vdW-DF predicts that a Zn dopant on an Al site in Au5Al2 (P-1) (1 out of 8) (remark: doubtful: it includes the strain energy of another functional's geometry) has an energy of substitution of 0.53 eV.
PBEsol gives the (111) surface of Sc2CrH6 (Fm-3m) (11.2 Å film) a CBM depth below vacuum of 2.32 eV.
HSE06 gives Zr substituting for Ti in TiNb6Ga (Amm2) (1 in 4) a mean density of states in a window of roughly ±0.4 eV centred on E_F of 0.815 states/eV per atom.
HSE06 gives a (100)-oriented ordered Mg0.5Hg0.25Zn0.25S surface (I-42m) (t_film = 11.3 Å) a theoretical band gap E_g of 3.01 eV.
PBEsol predicts that NbRhCoGa (I-4m2) has an elastic stiffness c33 of 335.4 GPa, an elastic stiffness c44 of 79.42 GPa and a polycrystalline Poisson's ratio ν (Hill average) of 0.361.
PBEsol gives a Be dopant on a Mg site in ordered Mg0.25Cd0.5Hg0.25S (I-42m) (1 out of 4) an energy of substitution of 0.98 eV.
r²SCAN predicts that a (010)-oriented ordered AlAs0.5Sb0.5 surface (Amm2) (t_film = 8.1 Å) (remark: doubtful: it includes the strain energy of another functional's geometry) has a surface energy σ of 0.42 J m⁻².
HISS gives a (010)-oriented W3Mo2Ni surface (Amm2) (t_film = 8.1 Å) (remark: doubtful: it includes the strain energy of another functional's geometry) a surface energy σ of 3.67 J m⁻².
HSE06+D3(BJ) gives montroydite (HgO) (Pnma) a theoretical band gap E_g of 2.24 eV. Measurements on it find a band gap of 1.9 eV (montroydite).
r²SCAN predicts that the neutral Cu vacancy (site 1 of 2) in La4Cu3S4O4 (Fmm2) (30 atoms/cell) has an average outward breathing displacement of the defect's nearest neighbours of 0.024 Å and a maximum host-atom displacement of 0.118 Å.
LDA gives the (100) surface of Ni2SnSb (Pmmn) (11.9 Å film) (remark: doubtful: it includes the strain energy of another functional's geometry) a surface energy σ of 1.43 J m⁻².
PBEsol predicts that a Cl dopant on a Se site (next to 2 Hf and 1 Te) in a sheet of HfTeSe4 (1 out of 24) (remark: doubtful) has an energy of substitution of -0.31 eV.
r²SCAN gives ordered Sn0.25Ge0.75Se0.75Te0.125S0.125 (Imm2) an average electron effective mass of 0.26 m₀.
HSE06 gives a F dopant on a N site (site 1 of 2) in Sc10Ge4N3 (I4/mmm) (1 out of 6) an energy of substitution of 1.12 eV.
PBEsol gives the neutral Ge vacancy (4-fold site) in TiCoGe2 (P4/nmm) (32 atoms/cell) a mean density of states in a window of roughly ±0.4 eV centred on E_F of 0.663 states/eV per atom.
r²SCAN gives PdAuCu2Sn2 (Imma) a mean interatomic distance between gold and its 9 nearest neighbouring atoms of 2.768 Å.
TPSS gives a sheet of In4Al3GaS6Se2 (remark: doubtful) an IP of 6.35 eV.
r²SCAN predicts that a (100)-oriented CaAg2Zn2 surface (I4/mmm) (t_film = 6.2 Å) has a mean density of states in a window of roughly ±0.2 eV centred on E_F of 0.410 states/eV per atom.
r2SCAN+D4 predicts that Bi substituting for Te in CdGa2Se2Te2 (C2) (1 in 10) has a net spin magnetisation per cell of 1 μB and a max. atomic spin moment m_s of 0.291 μB.
MACE-MPA-0 (machine-learned potential) predicts that a (010)-oriented IrGa2O6 surface (Pnnm) (t_film = 10.3 Å) has a surface energy σ of 0.89 J m⁻².
PET-OMat-S (machine-learned potential) predicts that ordered Sc2Ni3Si0.5Ge0.5 (P-3m1) has a volume of 14.1 Å^3/atom.
PBEsol gives the (110) surface of CaAuAgIn (F-43m) (9.8 Å film) (remark: doubtful) a mean density of states in a window of roughly ±0.2 eV centred on E_F of 0.508 states/eV per atom.
r²SCAN predicts that a neutral native Cl interstitial in Cs2RbAlCl6 (Fm-3m) (30-atom host supercell, chemical potentials taken from the elemental phases) has a formation energy E_f of 0.93 eV.
r²SCAN predicts that a Co dopant on a Rh site in RhPtGe (F-43m) (1 out of 8) has an energy of substitution of 1.23 eV.
HSE06 predicts that Fe5Ga (Cmmm) has a magnetic moment of 2.34 μB per atom.
PBEsol predicts that TiCuAl (P-6m2) has a formation energy from the elements of -0.30 eV atom⁻¹.
rev-vdW-DF2 gives ordered SnS1.5Se0.5 (P3m1) a theoretical width of the largest electronic gap close to E_F of 0.506 eV and a theoretical highest occupied to lowest unoccupied eigenvalue gap of 0.506 eV.
r2SCAN+D4 gives a (11-20)-oriented SrHOI surface (P63mc) (t_film = 10.5 Å) a surface energy σ of 0.37 J m⁻².
SevenNet-l3i5 (machine-learned potential) predicts that a neutral Ga-on-Ge antisite in Sr4Ga3Ge (Pmm2) (32-atom host supercell, chemical potentials taken from the elemental phases) has a formation energy E_f of 0.47 eV.
HSE06 gives a (010)-oriented Ta3Nb2Fe surface (Cmmm) (t_film = 13.5 Å) (remark: doubtful) a magnetic moment of 0.30 μB per atom.
PET-OMat-S (machine-learned potential) predicts that the (100) surface of YMnFeSi2 (I-4m2) (5.8 Å film) has a surface energy σ of 1.92 J m⁻².
PBE0@PBE gives a free-standing 2D crystal of 6H-PbI2 (layer count 2) a theoretical direct band gap of 3.870 eV. Experiment gives PbI2 (R-3m) a band gap of 2.98 eV (film, 1 layer, scanning tunnelling spectroscopy).